DFT results

With DFT (PBE), we obtain for TaSi4C3Ge2 (P3m1) a near-Fermi-level density of states (DOS, window half-width ≈ 0.2 eV) of 0.300 states/eV per atom.
Calculations on cubic BaTiO3 (Pm-3m) with GW (G0W0 from PBE) yield a calculated bandgap energy of 3.02 eV. In experiments on it, the band gap is 3.41 eV (thermal gap from high-temperature equilibrium conductivity (above 600 C), conductivity minimum vs PO2).
Calculations on ScInN2 (#166) (+2.4% axial strain along [1-100] at fixed cross-section) with DFT (PBE) yield a calculated lowest direct bandgap of 2.045 eV.
Calculations on C11b NbSi2 (I4/mmm) with PET-OMat-S (machine-learned potential) (remark: without LO-TO splitting) yield a highest phonon wavenumber at q = 0 (without LO–TO splitting) of 326 cm^-1.
Calculations on CoB (#62) with DFT (PBEsol) (remark: doubtful) yield a near-Fermi-level density of states (DOS, window half-width ≈ 0.2 eV) of 0.192 states/eV per atom.
Calculations on CaSr3O8 (#148) with SevenNet-l3i5 (machine-learned potential) yield a lowest zone-centre optic mode frequency (negative when imaginary) of 90.49 cm^-1.
With DFT (PBEsol), we obtain for Mg2Zn3O5 (#44) a calculated bandgap energy of 1.35 eV. Measurements on Zn0.6Mg0.4O (alloy, wurtzite, P63mc) find an optical gap of 4.35 eV (film, 298 K, approximate, excitonic absorption edge, barrier layers, optical transmittance).
With DFT-LDA, we obtain for AlGaB2As4 (#111) a volume per atom of 17.5 Å³ per atom.
Calculations on Fe3Rh2Co3Ga2 (#99) with MACE-MPA-0 (machine-learned potential) yield a volume per atom of 12.6 Å³ per atom.
Calculations on SbAlP2 (#160) with DFT (PBE) yield a lowest zone-centre optic mode frequency (negative when imaginary) of 55.99 cm^-1.
With DFT (PBE), we obtain for Pd2In3 (#164) a ρλ along the c-axis of 20.02 10⁻¹⁶ Ω m².
With MS2, we obtain for Re3MoO12 (#123) (fixed W3MoO12 cell) (remark: doubtful) a near-Fermi-level density of states (DOS, window half-width ≈ 0.4 eV) of 0.210 states/eV per atom.
With DFT (PBEsol), we obtain for YCo2Si2 (#139) a near-Fermi-level density of states (DOS, window half-width ≈ 0.2 eV) of 0.560 states/eV per atom.
Calculations on RuRh2Ni3Al6 (#25) with SevenNet-0 (machine-learned potential) yield a G_VRH of 39.41 GPa and an isotropic Young's modulus in the Voigt–Reuss–Hill (VRH) scheme of 109.8 GPa.
With DFT (PBEsol), we obtain for TlFeO3 (#167) a net spin moment of 0.63 μ_B/atom.
Calculations on rock-salt NaBr (Fm-3m) with GW (G0W0 from PBEsol) yield a calculated lowest direct bandgap of 6.652 eV. In the lab, NaBr (Fm-3m) shows a band gap of 7.5 eV (NaCl structure).
With DFT-LDA, we obtain for WTiO4 (I-4m2) (+3.6% shear strain between [100] and [001]) a near-Fermi-level density of states (DOS, window half-width ≈ 0.2 eV) of 0.329 states/eV per atom.
With r2SCAN+rVV10, we obtain for Ba2AlTaO6 (#225) a calculated lowest direct bandgap of 4.138 eV.
With HSE06@PBE, we obtain for HfZrO4 (I41/a) a calculated bandgap energy of 6.30 eV.
With DFT (PBEsol), we obtain for W3Mo2 (Fmmm) a cell parameter a of 3.146 angstrom, a cell length b of 4.449 angstrom, a c-axis length of 22.27 angstrom, a density of 15.84 g/cm3, a mean distance to the closest neighbouring atom of 2.720 angstrom and a shortest W nearest-neighbour distance of 2.723 angstrom.
With DFT (PBEsol), we obtain for MgIn2GeO6 (R3) a calculated lowest direct bandgap of 2.049 eV.
With vdW-DF-cx, we obtain for Mg4SeTe3 (P3m1) (+1.5% biaxial strain in the (0001) plane) a volume per atom of 32.7 Å³ per atom.
Calculations on GeTe (#194) with LAK yield a volume per atom of 29.1 Å³ per atom. Experiment gives GeTe (Fm-3m) a volume of 26.81 Å³/atom (diffraction).
With PBE+U, we obtain for Na2CuCrF6 (#58) a volume per atom of 14.0 Å³ per atom.